Computed values

| crystal | symmetry | system | functional | average volume per atom [Å3/atom] | experiment |
|---|---|---|---|---|---|
| NaCdSbS<sub>3</sub> | #15 | - | r²SCAN+rVV10 | 23 | - |
| Zr5Sb3O | P63/mcm | - | DFT-PBEsol | 19 | - |
| Zn<sub>2</sub>VO<sub>4</sub> | #91 | - | DFT-r2SCAN | 11 | - |
| Sc<sub>2</sub>Ni<sub>4</sub>Ga<sub>3</sub> | #64 | - | DFT-r2SCAN | 14 | - |
| Ag<sub>2</sub>TeI<sub>4</sub> | #87 | - | r²SCAN+rVV10 | 35 | - |
| Sn<sub>3</sub>Se<sub>3</sub>S | #11 | - | DFT-r2SCAN | 30 | - |
| Mg<sub>3</sub>NiSi<sub>3</sub> | #12 | - | DFT-r2SCAN | 17 | - |
| La<sub>5</sub>Si<sub>3</sub>O<sub>13</sub> | #176 | - | r²SCAN0 | 14 | - |
| CaScTl | Pnma | no spin | DFT-r2SCAN | 28 | - |
| Zr<sub>2</sub>CBi | #194 | - | DFT-r2SCAN | 19 | - |
| RbPSe3 | P3121 | - | r²SCAN+rVV10 | 30 | volume 29.22 Å³/atom (100 K, diffraction) |
| IrP<sub>3</sub>O<sub>9</sub> | #2 | - | DFT-HSE06 | 14 | - |
| MgPd4Pt | Cmmm | - | DFT-r2SCAN | 15 | - |
| Nb3As | P42/n | - | DFT-r2SCAN | 17 | volume 17.22 Å³/atom (diffraction) |
| Pd7AuAs2 | I4/mmm | - | DFT-r2SCAN | 16 | - |
| Na<sub>4</sub>Ni<sub>3</sub>Sb<sub>2</sub>O<sub>10</sub> | #12 | - | r²SCAN+U | 11 | - |
| RbLiZnO2 | I-4m2 | - | r²SCAN+rVV10 | 14 | - |
| Cd<sub>3</sub>Se<sub>2</sub>S | #9 | - | DFT-r2SCAN | 28 | - |
| MgGeO<sub>3</sub> | #14 | - | DFT-r2SCAN | 11 | MgGeO3 (C2/c): volume 10.88 Å³/atom (293 K, diffraction) |
| ilmenite MgTiO<sub>3</sub> | - | - | DFT-HSE06 | 10 | volume 10.26 Å³/atom (diffraction) |
| KAg<sub>2</sub>AsO<sub>4</sub> | #121 | - | DFT-r2SCAN | 15 | volume 15.42 Å³/atom (293 K, diffraction) |
| Ba<sub>2</sub>Al<sub>3</sub>Ge | #25 | - | DFT-r2SCAN | 30 | - |
| β-As2Te3 | R-3m | - | vdW-DF-cx | 27 | As2Te3 (C2/m): volume 28.25 Å³/atom (diffraction) |
| Rb2Zn3SiAs4 | C222 | - | r²SCAN+rVV10 | 24 | - |
| PbTiS2 | R-3m | - | DFT-r2SCAN | 22 | - |
| CuIn<sub>2</sub>PSe<sub>2</sub> | #119 | - | DFT-r2SCAN | 25 | - |
| Ho3Ni6Ga2 | Im-3m | - | DFT-r2SCAN | 15 | - |
| Sb<sub>4</sub>SiS<sub>7</sub> | #164 | - | HSE06+D3 | 22 | - |
| Na<sub>2</sub>CuP | #63 | - | DFT-HSE06 | 20 | volume 20.05 Å³/atom (diffraction) |
| K<sub>5</sub>AuCl<sub>4</sub> | #12 | - | rev-vdW-DF2 | 32 | - |
| BaSrGdBiO<sub>6</sub> | #2 | - | DFT-r2SCAN | 16 | - |
| KSeO<sub>2</sub>F | #11 | - | r²SCAN+rVV10 | 18 | - |